Simulation summary

optB86b-vdW gives the (1 0 0) surface plane of YGe in Pnma, #62 (d_slab = 11.8 Å) a WF of 2.80 eV. HISS predicts that the (1 0 0) surface plane of In₂GaTe₂Se in I4mm, #107 (d_slab = 6.3 Å) has a WF of 4.68 eV. DFT (r2SCAN) gives the (1 0 0) surface plane of AuSn₅Sb₄ in I4/mmm, #139 (d_slab = 8.5 Å) a WF of 4.77 eV. DFT-PBEsol gives the (100) surface of MgPtIn in I4mm (13.9 Å film) a WF of 3.99 eV. DFT (LDA) gives a two-dimensional structure of CoSe in R-3m, #166 (layer number N = 1) a WF of 4.67 eV. WC gives the (11-20) surface plane of WC-type HfS (d_slab = 8.4 Å) a WF of 3.73 eV. hybrid DFT (HSE06) predicts that the (001) surface of SrCa4Au2 in P21/m (8.1 Å film) has a WF of 2.55 eV. DFT (LDA) predicts that the (0 1 0) surface plane of Ca₃YZr₂N₆ in C2/m, #12 (d_slab = 5.0 Å) has a WF of 3.45 eV. r²SCAN+D3(BJ)-ATM gives the (010) surface of Nb3W3Mo2 in Immm (9.0 Å film) a WF of 4.60 eV. DFT-PBEsol predicts that the (10-10) surface of Mg3La3Ir2Au in P-62m (19.6 Å film) has a WF of 2.56 eV. hybrid DFT (HSE06) predicts that the (1 0 0) surface plane of BaPd₂GaSb in P4/nmm, #129 (d_slab = 4.6 Å) has a WF of 3.09 eV. r²SCAN+SOC gives the (11-20) surface plane of Zr₃C₂ in R-3m, #166 (d_slab = 8.3 Å) a WF of 2.99 eV. DFT (r2SCAN) gives the (100) surface of Ti3Zr2C2N3 in C2/m (13.5 Å film) a WF of 3.89 eV. r²SCAN+rVV10 gives the (1 0 0) surface plane of BaZnIn₃ in I4mm, #107 (d_slab = 7.1 Å) a WF of 3.68 eV. r²SCAN+SOC predicts that the (1 0 1) surface plane of Y₃Ge₂ in P4/mbm, #127 (d_slab = 7.3 Å) has a WF of 3.14 eV. SOGGA gives a (110) film of YAlSi (about 7 Å thick (on the ordered crystal's own axes), with Ga for the outermost Al) a WF of 3.91 eV. DFT (r2SCAN) gives the (110) surface of VRh2Ga in P4/mmm (7.9 Å film) a WF of 4.71 eV. hybrid DFT (HSE06) predicts that the (11-20) surface plane of NiTeS₂ in R-3m, #166 (d_slab = 6.8 Å) has a WF of 5.35 eV. DFT (LDA) predicts that a sheet of ZrSnSe4 (remark: doubtful) has a WF of 6.12 eV. WC predicts that the (1 0 0) surface plane of Y₂RhAl₄Ge₂ in I4/mmm, #139 (d_slab = 4.2 Å) has a WF of 3.61 eV. hybrid DFT (HSE06) predicts that the (0 1 0) surface plane of Ti₃MoPt in Cmcm, #63 (d_slab = 7.9 Å) has a WF of 3.97 eV. GAM gives the (0 1 0) surface plane of Nb₃As₂P in Imm2, #44 (d_slab = 10.2 Å) a WF of 4.45 eV. HSEsol gives the (11-20) surface plane of CaMgAu₂ in R-3m, #166 (d_slab = 9.3 Å) a WF of 3.73 eV. DFT-PBEsol predicts that the (1 0 0) surface plane of SrPtCuAs₂ in P4/nmm, #129 (d_slab = 8.7 Å) has a WF of 3.97 eV. hybrid DFT (HSE06) gives the (0001) surface plane of Ni3Ti-type TiPt₃ (d_slab = 15.7 Å) a WF of 5.34 eV. Experiment gives TiPt3 (Pm-3m) a work function of 5.02 eV (single crystal, (111) face, ultraviolet photoelectron spectroscopy). DFT-PBEsol predicts that the (1 1 0) surface plane of Nb₂Au₃ in I4/mmm, #139 (d_slab = 8.1 Å) has a WF of 4.56 eV. hybrid DFT (HSE06) predicts that the (0001) surface plane of Ti₄In₃ in P6₃/m, #176 (d_slab = 11.8 Å) has a WF of 4.27 eV. DFT-PBEsol gives the (110) surface of SrCaPtAu in F-43m (5.1 Å film) (remark: doubtful) a WF of 2.46 eV. DFT (r2SCAN) predicts that the (10-10) surface plane of Sc₃RhCu₂ in P-3m1, #164 (d_slab = 7.8 Å) has a WF of 3.43 eV. DFT-PBEsol predicts that the (101) surface of AgAl4 in I4/mmm (11.4 Å film) has a WF of 4.24 eV. r²SCAN+rVV10 gives the (1 1 0) surface plane of LaSb in P4/mmm, #123 (d_slab = 14.6 Å) (remark: doubtful) a WF of 3.50 eV. WC predicts that the (11-20) surface plane of La₂PdAgGe₂ in P-6m2, #187 (d_slab = 6.6 Å) has a WF of 3.52 eV.